fluorite cadmium fluoride (space group Fm-3m) was studied in DFT (LDA) (remark: without LO-TO splitting), where its highest-frequency Γ mode without LO–TO splitting equals 319 cm-1. Experimentally, it has a highest zone-centre phonon of 315 cm⁻¹ (300 K, Raman scattering).
Within vdW-DF3-opt2, rock salt calcium selenide (remark: without LO-TO splitting) is found to have a highest-frequency Γ mode without LO–TO splitting of 184 cm-1. When it is measured, the highest zone-centre phonon is 168 cm⁻¹ (single crystal, infrared reflection).
Within PBE+U, B1 manganese(II) oxide (remark: without LO-TO splitting) is found to have a highest-frequency Γ mode without LO–TO splitting of 230 cm-1. In the lab, it shows a highest zone-centre phonon of 293.6 cm⁻¹ (rhombohedrally distorted rock salt, type-II antiferromagnetic, single crystal, 4.3 K, inelastic neutron scattering).
Within r2SCAN0, spinel zinc thiochromite (space group Fd-3m) (remark: without LO-TO splitting) is found to have a highest-frequency Γ mode without LO–TO splitting of 401 cm-1.